Computed values

[r²SCAN] Bi2Ge2O7 in C2/m: density ρ = 6.91 g/cm3, E_compound − E_competing phases = 48 meV atom⁻¹, cohesive energy E_c = 4.51 eV atom⁻¹
[HSE] hexagonal Al4C4Si: calculated energy gap = 1.93 eV; vs experimental value: band gap 2.4 eV (hexagonal, single crystal, UV-Vis-NIR transmittance)
[r²SCAN] U2CuAu3 in Fmmm: density ρ = 15.69 g/cm3, E_compound − E_competing phases = -3 meV atom⁻¹, cohesive energy E_c = 4.55 eV atom⁻¹, DOS(E_F) = 0.34 per eV per atom
[r²SCAN] LaMoO28Si8Y6(001) surface in P1: specific surface energy = 1.06 J/m2